Simulation summary

compound & space group & system & method & remark & result & experiment \\
\hline
MoRh$_{2}$ & #139 & - & HSE06 & without LO-TO splitting & highest Γ-point phonon frequency 255 cm-1 & - \\
Ba$_{2}$CuAsBi & #36 & - & r2SCAN & - & D$_{calc}$ 6.200 g cm⁻³; average nearest-neighbor distance ⟨d$_{NN}$⟩ 2.816 angstrom; length of lattice vector a 4.233 angstrom; unit cell dimension b 18.73 angstrom; unit-cell parameter c 8.406 angstrom; mean bond length between the Cu site and its 2 nearest neighbours 2.385 angstrom & - \\
NpIr2 & Fd-3m & - & HSE06 & - & electronic density of states near the Fermi level (within about 0.2 eV) 0.664 states/eV per atom; near-E$_{F}$ spin polarization 46.94 %; largest atomic spin magnetic moment 3.752 Bohr magnetons & ordered moment = 0.6 μB (polycrystal, for Np, 237Np Mössbauer hyperfine field) \\
C4H10F4GeS2 & P21/c & at 4.5 GPa & r²SCAN+D3(BJ) & doubtful: two programs disagree under rVV10 & conduction-band effective mass 1.68 m0 & - \\
Sr$_{2}$BiTaO$_{6}$ & #225 & - & PBEsol & - & conduction-band effective mass 0.57 m0 & - \\
Mg$_{2}$HfTiN$_{4}$ & #2 & P$\bar{1}$ ordering & HSE06 & - & volume per atom 10.4 Å^3/atom & - \\
Ga$_{2}$Al$_{4}$P$_{5}$As & #156 & (0001)-plane biaxial strain: -3% & HSE06 & - & length of lattice vector a 3.773 angstrom; unit-cell parameter c 19.34 angstrom; D$_{calc}$ 3.324 g cm⁻³; average nearest-neighbor distance ⟨d$_{NN}$⟩ 2.337 angstrom; distance from aluminum to the closest atom in its first coordination shell 2.330 angstrom; distance from aluminum to the furthest atom in its first coordination sphere 2.371 angstrom & - \\
RbMgNaTe2 & I-4m2 & - & TM & - & formation energy per atom -0.97 eV/atom & - \\
NpBr$_{4}$ & #141 & +2.25% (100) biaxial strain, out-of-plane dimension fixed & PBEsol & - & largest atomic spin magnetic moment 3.098 Bohr magnetons; total energy per atom referenced to zero strain 6.751 meV atom⁻¹; average in-plane normal stress (+ tensile, − compressive) 1.517 GPa & - \\
InGaAlP3 & P3m1 & on the lattice of InGaAlAs3 & r2SCAN & - & average nearest-neighbor distance ⟨d$_{NN}$⟩ 2.472 angstrom; mean bond length between the P site and its 4 nearest neighbours 2.522 angstrom & - \\
In2HfSiO7 & Cm & -0.8% uniaxial strain along [001] & HSE06 & - & distance from indium to the furthest atom in its first coordination sphere 2.473 angstrom; strain averaged over the two transverse directions 0.255 % & - \\
CH$_{4}$N$_{2}$O & #62 & - & PBE0 & - & calculated energy band gap 7.64 eV & - \\
In2AgPdNi2 & Amm2, orthorhombic & - & r2SCAN & - & volume per atom 17.9 Å^3/atom & - \\
CoPtPd2Si5 & P3m1 & - & AM05 & - & electronic density of states near the Fermi level (within about 0.2 eV) 0.378 states/eV per atom & - \\
IrAlO4 & I41md & at 10 GPa & r2SCAN & - & volume strain ε$_{V}$ -3.517 % & - \\
NiPtAl$_{2}$ & #123 & - & vdW-DF2 & - & electronic density of states near the Fermi level (within about 0.2 eV) 0.430 states/eV per atom; mean carrier speed at the Fermi energy 6.667 10⁵ m/s & - \\
LaSH & #187 & - & evGW0@r²SCAN & - & calculated energy band gap 3.73 eV & - \\
Mg$_{4}$S$_{2}$I$_{3}$Br & #8 & in the unit cell of Mg$_{4}$Se$_{2}$I$_{3}$Br & EV93 & doubtful & conduction-band effective mass 0.49 m0 & - \\
Au2SnBi & P-6m2 & - & PBEsol & - & volume per atom 23.9 Å^3/atom & - \\
Mg$_{2}$PN$_{3}$ & #64 & - & DD-PBE0 & - & E$_{onset}$ (α = 10 μm⁻¹) 6.754 eV; 589 nm reflectivity 11.52 %; real refractive index (589 nm) 2.027; extinction coefficient κ (λ = 589 nm) 0.000; real refractive index (193 nm) 2.549; extinction coefficient κ (λ = 193 nm) 0.069 & - \\
Ni$_{5}$Cu$_{7}$ & #156 & (0001)-plane biaxial strain: -2.4% & PBEsol & - & volume per atom 10.6 Å^3/atom & - \\
FeTi$_{2}$Te$_{4}$ & #12 & - & PET-OMat-S (machine-learned potential) & - & minimum optical phonon frequency ω$_{min}$ at the Γ point (imaginary modes negative) 58.26 cm-1 & - \\
NbSn$_{2}$SSe$_{5}$ & #156 & pressure: 3 GPa & rev-vdW-DF2 & - & calculated energy band gap 0.00 eV & - \\
Li2BaPH & Cmcm & - & HSE06 & - & calculated energy band gap 1.91 eV & - \\